Within DFT-HSE06, Mn2Zr2CGe2 [I4/mmm] (remark: doubtful: it includes the strain energy of another functional's geometry) is found to have a ΔE_f of -0.55 eV atom⁻¹.
Pt3Al2 [P63/mmc] was studied in DFT-HSE06 (remark: doubtful: it includes the strain energy of another functional's geometry), where its ΔE_f equals -1.04 eV atom⁻¹.
Within HSE06+D3(BJ), a two-dimensional (2D) nanosheet of V2Pt3S3Se7 [Cm] (1-layer) (remark: doubtful: it includes the strain energy of another functional's geometry) is found to have a ΔE_f of -0.47 eV atom⁻¹.
Within DFT-r2SCAN, Sc2Al3Si2 [C2/m] is found to have a ΔE_f of -0.55 eV atom⁻¹.
Sr2Zn2HgAl [P-6m2] was studied in DFT-r2SCAN, where its ΔE_f equals -0.34 eV atom⁻¹.
RbSb [P212121] was studied in DFT-r2SCAN, where its ΔE_f equals -0.58 eV atom⁻¹. Experimentally, RbSb (P212121) has a formation enthalpy of -100 kJ/mol, or -0.5182 eV/atom (298.15 K, National Bureau of Standards selected value).
CdMn2Br6 [C2/m] was studied in TM (remark: doubtful: it includes the strain energy of another functional's geometry), where its ΔE_f equals -1.03 eV atom⁻¹.
Within r²SCAN+D3(BJ), a two-dimensional (2D) nanosheet of ordered TlOCl0.5Br0.5 [Pmm2] (1-layer) is found to have a ΔE_f of -0.81 eV atom⁻¹.
Within DFT-PBEsol, InGa7Al2As2Sb8 [Pm] is found to have a ΔE_f of -0.14 eV atom⁻¹.
Within DFT (LDA), Y2SiGeO7 [P43] (remark: doubtful: it includes the strain energy of another functional's geometry) is found to have a ΔE_f of -3.29 eV atom⁻¹.
Ti5W [Cmmm] was studied in WC, where its ΔE_f equals 0.02 eV atom⁻¹.
Within DFT-r2SCAN, IrPt3Sb8 [R-3] is found to have a ΔE_f of -0.48 eV atom⁻¹.
Within PET-OMat-S (machine-learned potential), UAl3 (uranium trialuminide) [Pm-3m] (remark: not the ground state) is found to have a ΔE_f of -0.14 eV atom⁻¹. In experiments on it, the formation enthalpy is -0.281 eV/atom (L12, 298 K).
Ba2Pt6AlP [R-3m] was studied in SOGGA (remark: doubtful: it includes the strain energy of another functional's geometry), where its ΔE_f equals -0.73 eV atom⁻¹.
Sc3P [Pnma] was studied in DFT-HSE06 (remark: doubtful: it includes the strain energy of another functional's geometry), where its ΔE_f equals -0.93 eV atom⁻¹.
Zr5NbC5 [C2/m] was studied in DFT-PBEsol, where its ΔE_f equals -0.83 eV atom⁻¹.